zinc-blende GaP (F-43m): theory against experiment

### Lattice thermal conductivity at 300 K
| source | value | notes |
|---|---|---|
| PET-OMat-S+D3(BJ) (machine-learned potential) | 112 W/(m K) | calculated |
| r²SCAN | 102.9 W/(m K) | calculated |
| PET-OMat-S (machine-learned potential) | 94.81 W/(m K) | calculated |
| PET-OMAD-S+D3(BJ) (machine-learned potential) | 99.83 W/(m K) | calculated |
| PET-OMAD-S (machine-learned potential) | 98.25 W/(m K) | calculated |
| Boltzmann equation in r2SCAN | 102.1 W/(m K) | calculated |
| Boltzmann equation in PBEsol | 101.2 W/(m K) | calculated |
| Slack's formula on r2SCAN's elastic constants | 43.1 W/(m K) | calculated |
| Boltzmann equation in PET-MAD, on a structure that the potential relaxed and DFT didn't, by the Boltzmann equation in a learned potential | 88.39 W/(m K) | calculated |
| Boltzmann equation in the hybrid HSE06+D3, by the Boltzmann equation in HSE06 | 127.2 W/(m K) | calculated |
| Boltzmann equation in the hybrid HSE06 | 106.4 W/(m K) | calculated |
| Boltzmann equation in r2SCAN+rVV10 | 106.6 W/(m K) | calculated |
| PET-MAD-S 1.6 (machine-learned potential) | 95.47 W/(m K) | calculated |
| GGA-PBEsol | 102.3 W/(m K) | calculated |
| expt. | 0.77 W/(cm K), or 77 W/(m K) | thermal conductivity, 300 K, n-type |
| expt. | 75.2 W/(m K) | thermal conductivity, cubic, 298 K |
| expt. | 110 W/(m K) | thermal conductivity, 300 K |

### TO phonon
| source | value | notes |
|---|---|---|
| optB88-vdW | 345 cm⁻¹ | calculated |
| HSEsol | 371 cm⁻¹ | calculated |
| MS2 | 366 cm⁻¹ | calculated |
| LDA | 365 cm⁻¹ | calculated |
| OFR2 | 358 cm⁻¹ | calculated |
| revTPSS | 348 cm⁻¹ | calculated |
| GGA-PBE | 345 cm⁻¹ | calculated |
| RPBE | 336 cm⁻¹ | calculated |
| PBE0 | 364 cm⁻¹ | calculated |
| HSE | 362 cm⁻¹ | calculated |
| AM05 | 355 cm⁻¹ | calculated |
| r²SCAN | 360 cm⁻¹ | calculated |
| GGA-PBEsol | 357 cm⁻¹ | calculated |
| PET-OMat, harmonic, on a structure that the potential relaxed and DFT didn't | 346 cm⁻¹ | calculated |
| expt. | 367 cm⁻¹ | zincblende, Raman |

### Transverse speed of sound
| source | value | notes |
|---|---|---|
| GFN1-xTB (tight binding) | 3.248 km/s | calculated |
| PBE+D3 | 3.526 km/s | calculated |
| LDA | 3.647 km/s | calculated |
| MACE-MPA-0+D3(BJ) (machine-learned potential) | 3.088 km/s | calculated |
| GGA-PBE | 3.572 km/s | calculated |
| GGA-PBEsol | 3.573 km/s | calculated |
| vdW-DF2 | 3.51 km/s | calculated |
| r2SCAN+D4 | 3.747 km/s | calculated |
| PBEsol+D3 | 3.49 km/s | calculated |
| TPSS | 3.604 km/s | calculated |
| PET-OMAD-S+D3(BJ) (machine-learned potential) | 3.265 km/s | calculated |
| revTPSS | 3.54 km/s | calculated |
| r2SCAN+D3(BJ) | 3.763 km/s | calculated |
| vdW-DF3-opt2 | 3.55 km/s | calculated |
| expt. | 3.75 km/s | - |

### C12
| source | value | notes |
|---|---|---|
| r²SCAN | 63.77 GPa | calculated |
| MACE-MPA-0 (machine-learned potential) | 60 GPa | calculated |
| PBE+D3(BJ) | 62.94 GPa | calculated |
| HSE | 60.2 GPa | calculated |
| AM05 | 57.1 GPa | calculated |
| GGA-PBEsol | 60.04 GPa | calculated |
| SevenNet-l3i5 (machine-learned potential) | 54.98 GPa | calculated |
| BLYP | 40.8 GPa | calculated |
| rSCAN | 65.45 GPa | calculated |
| revTPSS | 57.7 GPa | calculated |
| PET-MAD-S 1.6+D3(BJ) (machine-learned potential) | 58.4 GPa | calculated |
| PBEsol+D3 | 67.32 GPa | calculated |
| r2SCAN+D3(BJ) | 63.54 GPa | calculated |
| GGA-PBE | 52.35 GPa | calculated |
| expt. | 62.03 GPa | - |
| expt. | 62 GPa | - |
| expt. | 62.5 GPa | cubic, single crystal |
| expt. | 65.2 GPa | zinc blende |

### Volume
| source | value | notes |
|---|---|---|
| WC | 20.59 Å³/atom | calculated |
| PET-OMAD-S (machine-learned potential) | 20.11 Å³/atom | calculated |
| PET-OMat-S+D3(BJ) (machine-learned potential) | 20.18 Å³/atom | calculated |
| SevenNet-0 (machine-learned potential) | 20.88 Å³/atom | calculated |
| MS-PBEl | 20.66 Å³/atom | calculated |
| HSE | 20.42 Å³/atom | calculated |
| LDA | 19.71 Å³/atom | calculated |
| GGA-PBEsol | 20.09 Å³/atom | calculated |
| PET-OMATPES (a learned potential that was trained on r2SCAN), at its own relaxed structure and not DFT's | 20.24 Å³/atom | calculated |
| BLYP | 21.92 Å³/atom | calculated |
| r²SCAN | 20.26 Å³/atom | calculated |
| GGA-PBE | 20.88 Å³/atom | calculated |
| MS2 | 20.71 Å³/atom | calculated |
| vdW-DF2 | 22.67 Å³/atom | calculated |
| expt. | 20.24 Å³/atom | diffraction |

### Direct gap
| source | value | notes |
|---|---|---|
| rVV10 | 1.31 eV | calculated |
| GGA-PBE | 1.59 eV | calculated |
| PBE0 | 3.35 eV | calculated |
| PBEsol+D3 | 1.79 eV | calculated |
| r²SCAN | 2.35 eV | calculated |
| GW (G₀W₀@PBEsol) | 2.73 eV | calculated |
| GGA-PBEsol | 1.80 eV | calculated |
| vdW-DF-cx | 1.75 eV | calculated |
| mBJ, on the r2SCAN structure | 2.96 eV | calculated |
| MS2 | 2.27 eV | calculated |
| HSE | 2.79 eV | calculated |
| r2SCAN+D4 | 2.44 eV | calculated |
| GW (G₀W₀@PBE) | 2.67 eV | calculated |
| r2SCAN50 | 5.37 eV | calculated |
| expt. | 2.89 eV | smallest direct gap |
| expt. | 2.77 eV | smallest direct gap, 298 K, spectroscopic ellipsometry |
| expt. | 2.78 eV | smallest direct gap, E0 end point of the alloy series |
| expt. | 2.88 eV | smallest direct gap, 0 K, optical absorption |